{"compound": "AlBaSiH", "space_group": "P3m1, trigonal", "method": "r²SCAN+rVV10", "volume [Å³/atom]": 21.1}
{"compound": "Ru2BiLaO6", "space_group": "R32, rhombohedral", "system": "at p = 7.5 GPa", "method": "CHGNet 0.3.0 (machine-learned potential)", "volume [Å³/atom]": 12.1}
{"compound": "Sn7Si5", "space_group": "Cm, monoclinic", "method": "SevenNet-0 (machine-learned potential)", "volume [Å³/atom]": 28.8}
{"compound": "ordered Pd2Ge0.25Si0.75", "space_group": "Imm2, orthorhombic", "system": "at p = 4 GPa", "method": "SevenNet-l3i5 (machine-learned potential)", "volume [Å³/atom]": 14.6}
{"compound": "B2 AlIr", "space_group": "Pm-3m, cubic", "system": "at p = 6 GPa", "method": "revTPSS", "volume [Å³/atom]": 13.1}
{"compound": "MnCr2O4", "space_group": "Fd-3m", "method": "MACE-MPA-0 (machine-learned potential)", "volume [Å³/atom]": 11.4, "experiment": "volume 10.72 Å³/atom (diffraction)"}
{"compound": "Zn3Cd2MgO6", "space_group": "Cm, monoclinic", "method": "PET-OMat-S+D3(BJ) (machine-learned potential)", "volume [Å³/atom]": 13.5}
{"compound": "Pb3Sn2Si3", "space_group": "Pm, monoclinic", "method": "DFT-PBE", "volume [Å³/atom]": 31.8}
{"compound": "MgIrAs2", "space_group": "R3m", "method": "PET-OMAD-S (machine-learned potential)", "volume [Å³/atom]": 23.2}
{"compound": "In4Cu3Co", "space_group": "P3m1, trigonal", "method": "DFT-PBE", "volume [Å³/atom]": 18.9}
{"compound": "PtHfSi4", "space_group": "Amm2, orthorhombic", "system": "at p = 4 GPa", "method": "DFT-PBE", "volume [Å³/atom]": 15.0}
{"compound": "AgMn3N", "space_group": "P-4m2, tetragonal", "system": "biaxially strained by -1% in the (001) plane", "method": "DFT-PBE", "volume [Å³/atom]": 12.3, "experiment": "unstrained AgMn3N (Pm-3m): volume 12.99 Å³/atom (diffraction)"}
{"compound": "CuAl4", "space_group": "I4/mmm", "method": "PBE+D4", "volume [Å³/atom]": 14.7}
{"compound": "SnSi2Ge3", "space_group": "Cm, monoclinic", "system": "Cm ordering", "method": "GFN1-xTB (tight binding)", "volume [Å³/atom]": 24.5}
{"compound": "marcasite-type ruthenium diarsenide", "system": "at p = 4 GPa", "method": "DFT-r2SCAN", "volume [Å³/atom]": 16.5, "experiment": "RuAs2 (Pnnm) at ambient pressure: volume 16.61 Å³/atom (diffraction)"}
{"compound": "AlBiY2O6", "space_group": "Fm-3m, cubic", "system": "at p = 20 GPa", "method": "MACE-MPA-0 (machine-learned potential)", "volume [Å³/atom]": 12.1}
{"compound": "ordered Zr0.25Ti0.75Se2", "space_group": "Cmmm, orthorhombic", "method": "DFT-PBE", "volume [Å³/atom]": 24.0}
{"compound": "ordered In0.25Al0.75N", "space_group": "P3m1, trigonal", "system": "biaxially strained by -2% in the (0001) plane", "method": "PET-MAD-S 1.6 (machine-learned potential)", "volume [Å³/atom]": 11.3}
{"compound": "gold (Au)", "space_group": "I4/mmm, tetragonal", "method": "SevenNet-l3i5 (machine-learned potential)", "volume [Å³/atom]": 18.5, "experiment": "Au (Fm-3m): volume 16.96 Å³/atom (diffraction)"}
{"compound": "Ti2BiKO6", "space_group": "Fm-3m, cubic", "system": "at p = 2 GPa", "method": "SevenNet-0 (machine-learned potential)", "volume [Å³/atom]": 11.9}
{"compound": "silicon (Si)", "space_group": "I-43m, cubic", "system": "uniaxial [001] strain of +2.4%", "method": "SevenNet-l3i5 (machine-learned potential)", "volume [Å³/atom]": 22.8, "experiment": "unstrained Si (Fd-3m): volume 20.02 Å³/atom (298 K, diffraction)"}
{"compound": "AgCo", "space_group": "P-6m2, hexagonal", "method": "PET-OMat-S (machine-learned potential)", "volume [Å³/atom]": 14.6}
{"compound": "WO3", "space_group": "P4/nmm", "system": "+1.5% uniaxial strain along [001]", "method": "DFT-PBEsol", "volume [Å³/atom]": 14.1, "experiment": "unstrained WO3 (P4/nmm): volume 13.83 Å³/atom (diffraction)"}
{"compound": "BiSb3Se6", "space_group": "Cm, monoclinic", "method": "PBE+D3", "volume [Å³/atom]": 27.8}
{"compound": "Al4InCuS8", "space_group": "R3m, rhombohedral", "system": "biaxially strained by -1.5% in the (11-20) plane", "method": "SevenNet-0 (machine-learned potential)", "volume [Å³/atom]": 18.5}
{"compound": "ordered Ta0.25Nb0.75As0.5P0.5", "space_group": "Pmm2, orthorhombic", "system": "biaxially strained by -1.2% in the (001) plane", "method": "DFT-PBEsol", "volume [Å³/atom]": 16.1}
{"compound": "3R-tantalum(IV) sulfide", "space_group": "R3m, rhombohedral", "method": "PBE+D3(BJ)", "volume [Å³/atom]": 18.7, "experiment": "TaS2 (Fmm2): volume 35.06 Å³/atom (diffraction)"}
{"compound": "NbTa2N3", "space_group": "P-6, hexagonal", "system": "biaxially strained by +1% in the (10-10) plane", "method": "PET-MAD-S 1.6 (machine-learned potential)", "volume [Å³/atom]": 11.6}
{"compound": "CoFe3B4", "space_group": "Pm, monoclinic", "system": "biaxially strained by -2.25% in the (001) plane", "method": "DFT-PBE", "volume [Å³/atom]": 7.8}
{"compound": "IrRu", "space_group": "P4/mmm", "method": "PW91", "volume [Å³/atom]": 14.1}
{"compound": "MoZrN2", "space_group": "Pmma, orthorhombic", "method": "SevenNet-l3i5 (machine-learned potential)", "volume [Å³/atom]": 11.2}
{"compound": "iron palladium (FePd)", "space_group": "Pm-3m, cubic", "method": "EAM (force field)", "remark": "not the ground state", "volume [Å³/atom]": 13.1}